rhombohedral VNbC2 (R-3m)
functional: PET-OMat-S (machine-learned potential)
cell volume per atom: 10.3 Å³ per atom

ReMoS2Se2, 2D form, ε_biax = -0.75% in plane
functional: PBE+SOC
remark: doubtful
work function φ: 4.04 eV

orthorhombic HfGe2SiO8 (Pmmm), at a pressure of 7.5 GPa
functional: GGA-PBEsol
electron effective mass: 0.38 mₑ

TaGe2 (I4/mmm)
functional: PW91
electronic DOS in a window of about ±0.2 eV centered on the Fermi energy: 0.287 states/eV per atom
average band velocity magnitude at EF: 7.695 10⁵ m/s

Sc2BN3 (C2/m)
functional: GGA-PBE
electronic DOS in a window of about ±0.4 eV centered on the Fermi energy: 0.075 states/eV per atom

tetragonal ordered AlP0.5Sb0.5 (P-4m2), uniaxial [100] strain of +2.4%, laterally clamped
functional: r²SCAN+SOC
calculated band-gap energy: 0.74 eV

orthorhombic PbGe3O8 (Immm)
functional: GGA-PBEsol
calculated Eg^dir: 0.410 eV

monoclinic Ni6Pt7Co (C2/m), +1% uniaxial strain parallel to [001]
functional: LDA
distance from nickel to the furthest atom in its first coordination sphere: 2.684 angstrom
average transverse strain: -0.368 %

spinel CdLu2Se4
functional: GGA-PBEsol
length of lattice vector a: 11.45 angstrom
mass density: 6.889 g/cm³
avg. NN distance rNN: 2.674 angstrom
observed: a = 11.5 Å (spinel), density 6.76 g/cm³ (spinel, X-ray density)

B2 KBr
functional: GGA-PBEsol
ΔE relative to the B1 phase: 47.96 meV/atom

Cu, at a pressure of 3 GPa
functional: PET-OMAD-S (machine-learned potential)
cell volume per atom: 11.1 Å³ per atom
observed: Cu (Fm-3m) at ambient pressure: volume 11.50 Å³/atom (diffraction)

tetragonal Ni5Fe2Co3 (P4/mmm)
functional: MEAM (force field)
remark: without LO-TO splitting
highest-frequency Γ mode without LO–TO splitting: 297 cm^-1

GaAl5N6 (Amm2)
functional: LAK
directionally averaged hole effective mass (harmonic mean): 0.543 mₑ

rhombohedral AlRu2BiO6 (R3)
functional: GGA-PBE
formation energy per atom: -1.24 eV atom⁻¹

V8TlO13 (P1)
functional: PBE+U
maximum local spin moment: 1.880 μ_B

Co2Si (Pnma), spins ferromagnetic
functional: RPBE
remark: doubtful: it includes the strain energy of another functional's geometry
formation energy per atom: -0.39 eV atom⁻¹
observed: Co2Si (Co2Si type, orthorhombic, Pnma): formation enthalpy -27.6 kcal/mol

rock salt GaAs (Fm-3m)
functional: GFN1-xTB (tight binding)
cell volume per atom: 19.7 Å³ per atom
observed: GaAs (F-43m): volume 22.59 Å³/atom (diffraction)

rhombohedral ordered ZnS0.5Te0.5 (R3m), +0.75% uniaxial strain parallel to [0001]
functional: MACE-MPA-0 (machine-learned potential)
min. optical phonon freq. at Γ (imag. as negative): 51.99 cm^-1

CoC2N2S2, 2D form
functional: LDA
work function φ: 4.60 eV

monoclinic ordered Sn0.25Ge0.5Si0.25O2 (C2)
functional: GGA-PBE
remark: without LO-TO splitting
highest-frequency Γ mode without LO–TO splitting: 1015 cm^-1

monoclinic VNb3O8 (C2/m)
functional: GGA-PBEsol
net magnetization: 0.23 μ_B/atom

trigonal Cr3CN2 (P-3m1)
functional: MACE-MPA-0 (machine-learned potential)
formation energy per atom: -0.26 eV atom⁻¹

AlInCdSe4, 2D form
functional: PBE+D3(BJ)
remark: doubtful: it includes the strain energy of another functional's geometry
formation energy per atom: -0.53 eV atom⁻¹

WMoC (Pnc2), +2% uniaxial strain along [100]
functional: r²SCAN
distance from tungsten to the furthest atom in its first coordination sphere: 2.130 angstrom
average transverse strain: -0.555 %